Simulation summary

## octafluoronaphthalene (C10F8)
r2SCAN+D3(BJ) results
remark: without LO-TO splitting
top optical phonon: 1686 cm⁻¹

## MgHg3S2Se2 (R3m, #160)
DFT (PBEsol) results
remark: without LO-TO splitting
top optical phonon: 299 cm⁻¹

## MgTi3Co4 (R-3m, #166)
DFT (PBEsol) results
remark: without LO-TO splitting
top optical phonon: 347 cm⁻¹

## Zn5HgS4Se2 (P3m1, #156)
SevenNet-0 (machine-learned potential) results
remark: without LO-TO splitting
top optical phonon: 289 cm⁻¹

## Si3GeSn2 (P3m1, #156)
MACE-MPA-0 (machine-learned potential) results
remark: without LO-TO splitting
top optical phonon: 403 cm⁻¹

## nickel disilicide (Fm-3m, #225), -1.5% equibiaxial strain in (001)
GFN1-xTB (tight binding) results
remark: without LO-TO splitting
top optical phonon: 208 cm⁻¹

## BeAl2SiN4 (I-42m, #121)
PET-OMat-S (machine-learned potential) results
remark: without LO-TO splitting
top optical phonon: 790 cm⁻¹

## Co6InSb (P4/mmm)
PET-OMat-S (machine-learned potential) results
remark: without LO-TO splitting
top optical phonon: 241 cm⁻¹

## Fe5PtPdNi (Amm2, #38)
MACE-MPA-0 (machine-learned potential) results
remark: without LO-TO splitting
top optical phonon: 213 cm⁻¹

## yttrium heptatantalate (P-6c2, #188)
DFT (PBEsol) results
remark: without LO-TO splitting
top optical phonon: 974 cm⁻¹

## VCr2InB4 (Pmmm, #47)
HSE06 hybrid DFT results
remark: without LO-TO splitting
top optical phonon: 904 cm⁻¹

## Li2ZnTi3O8 (P213, #198), -0.8% equibiaxial strain in (001)
r2SCAN meta-GGA results
remark: without LO-TO splitting
top optical phonon: 735 cm⁻¹

## BaSrAg2P2 (P-3m1, #164)
DFT-LDA results
remark: without LO-TO splitting
top optical phonon: 267 cm⁻¹

## HgAs2 (Pna21, #33)
MACE-MPA-0 (machine-learned potential) results
remark: without LO-TO splitting
top optical phonon: 229 cm⁻¹

## Pd5Ni7 (Cmmm, #65)
DFT (PBEsol) results
remark: without LO-TO splitting
top optical phonon: 284 cm⁻¹

## Cu2NiAl3 (P4/mmm, #123)
PET-OMat-S (machine-learned potential) results
remark: without LO-TO splitting
top optical phonon: 348 cm⁻¹

## ZrOs2Sn (Fm-3m, #225)
DFT (PBEsol) results
remark: without LO-TO splitting
top optical phonon: 202 cm⁻¹

## Zr4CoRh5Sn4 (Pm)
PET-OMat-S (machine-learned potential) results
remark: without LO-TO splitting
top optical phonon: 218 cm⁻¹

## BaLi4Bi2 (R-3m, #166)
PET-OMat-S (machine-learned potential) results
remark: without LO-TO splitting
top optical phonon: 338 cm⁻¹

## SiGe (P-6m2, #187), +0.75% equibiaxial strain in (10-10)
HSE06 hybrid DFT results
remark: without LO-TO splitting
top optical phonon: 467 cm⁻¹
experimental value: Si0.5Ge0.5 (diamond-type random alloy, Fd-3m): highest zone-centre phonon 490 cm⁻¹ (film, 300 K, Raman scattering)

## Ba6TiO8 (Fm-3m)
SevenNet-l3i5 (machine-learned potential) results
remark: without LO-TO splitting
top optical phonon: 509 cm⁻¹

## YZn2Al (P63/mmc, #194)
HSE06 hybrid DFT results
remark: without LO-TO splitting
top optical phonon: 273 cm⁻¹

## Cs2KHS2O8 (C2/m, #12)
r2SCAN+D3(BJ)-ATM results
remark: without LO-TO splitting
top optical phonon: 1601 cm⁻¹

## WNi (Pmma, #51)
optB88-vdW results
remark: without LO-TO splitting
top optical phonon: 240 cm⁻¹